Calculated properties

With LDA, we obtain for a 2D form of tetradymite-type Sb2SeTe2 (R-3m, rhombohedral) (1 monolayer) an electron affinity χ of 4.53 eV.

Calculations on a (11-20)-oriented surface of LiPd (P-6m2, hexagonal) (8.2 Å thick film) with PBE (remark: doubtful) yield an average DOS within approximately ±0.2 eV of the Fermi level of 0.398 states/eV per atom.

Calculations on HfTiN2 (P-3m1, trigonal) with PBEsol yield a calculated bandgap energy of 0.00 eV.

With PBE, we obtain for a film with its surfaces parallel to the (111) planes of gold (thickness ≈ 7 Å, Ag substituted for the outermost Au) an average DOS within approximately ±0.2 eV of the Fermi level of 0.306 states/eV per atom.

Calculations on Mo2TaNbO8 (Cmm2, orthorhombic) with CHGNet 0.3.0 (machine-learned potential) (remark: doubtful: it relaxed to a cell whose proportions differ from the given one's by over 8%) yield a mean atomic volume of 12.5 A^3/atom.

With revTPSS, we obtain for a sheet of SiGeC2 a VBM depth below vacuum of 4.96 eV.

Calculations on a (101)-oriented surface of rutile germanium(IV) oxide (7.2 Å thick film) with GLLB-SC yield a calculated minimum direct energy gap of 3.252 eV. When bulk GeO2 (rutile, P42/mnm) is measured, the band gap is 4.68 eV (10 K, optical absorption).

Calculations on a (010)-oriented surface of Cd4S2SeTe (Cm, monoclinic) (4.3 Å thick film) with HSE06@PBE yield a VBM depth below vacuum of 6.46 eV.

Calculations on Cu3S4 (Fd-3m, cubic) with r2SCAN yield a mean atomic volume of 16.4 A^3/atom.

With PBEsol, we obtain for a (100)-oriented surface of In5N2P3 (Imm2, orthorhombic) (7.8 Å thick film) a surface energy γ of 0.71 J/m2.

Calculations on Cd substituting for Mg (Cd_Mg) in a sheet of MgH2O2 (1 in every 7 substituted) with r2SCAN (remark: doubtful: it includes the strain energy of another functional's geometry) yield a substitution energy E_sub of 3.96 eV.

With optB88-vdW, we obtain for a neutral Ge vacancy (site 2 of 4) in Sn3SiGe4 (P3m1) (32-atom cell, from the pure elements) (remark: doubtful: it includes the strain energy of another functional's geometry) a formation energy of 1.10 eV.

Calculations on the (100) surface of α-cristobalite SiO2 (P43212) (5.1 Å film) with LAK yield an electron affinity χ of 2.66 eV. Measurements on SiO2 (phase not stated) find an electron affinity of 0.9 eV.

Calculations on a 2D form of TiSnS4 (P2/m, monoclinic) (1 monolayer) with PBE+D3(BJ) yield an average DOS within approximately ±0.2 eV of the Fermi level of 0.119 states/eV per atom.

With LDA, we obtain for a neutral Te-on-Sn antisite in ZrSnTe4 (P2/m) (24-atom cell) an average DOS within approximately ±0.4 eV of the Fermi level of 0.495 states/eV per atom.

Calculations on a (11-20)-oriented surface of CuPt-ordered InGaAs2 (4.2 Å thick film) with RPBE (remark: doubtful: it includes the strain energy of another functional's geometry) yield a surface energy γ of 0.29 J/m2.

With PET-OMAD-S (machine-learned potential), we obtain for Mg3Cu5 (C222) a mean atomic volume of 13.8 A^3/atom.

Calculations on a (11-20)-oriented surface of AgBiPI (R3m, rhombohedral) (8.1 Å thick film) with PBEsol yield a surface energy γ of 0.24 J/m2.

Calculations on elemental iron (Fm-3m, cubic) with PBEsol (remark: doubtful) yield a compression modulus of 319 GPa. When Fe (Im-3m) is measured, the bulk modulus is 168 GPa.

Calculations on a 2D form of MoReS4 (Cm, monoclinic) (1 monolayer) with PET-OMAD-S (machine-learned potential) (remark: doubtful: it includes the strain energy of another functional's geometry) yield an enthalpy of formation of -0.68 eV atom⁻¹.

Calculations on a (010)-oriented surface of WMo3 (Immm, orthorhombic) (8.9 Å thick film) with PBEsol yield a work function Φ of 4.75 eV.

With r2SCAN, we obtain for a (010)-oriented surface of Ge4SSeTe2 (Cm, monoclinic) (10.0 Å thick film) (remark: doubtful: it includes the strain energy of another functional's geometry) a surface energy γ of 0.22 J/m2.

With PBE, we obtain for Sc3GaAlN5 (Cm, monoclinic) (remark: doubtful: it includes the strain energy of another functional's geometry) an enthalpy of formation of -1.33 eV atom⁻¹.

With r2SCAN, we obtain for Au substituting for Mg (site 1 of 2) in CaMg3H8 (Immm) (1 in 6) a length of lattice vector a of 6.207 Å, a b-axis length of 6.464 Å, a unit-cell edge length c of 6.915 Å, a mean distance between the dopant and its 6 nearest neighbours of 1.914 Å and a relative change in mean atomic volume of 2.244 %.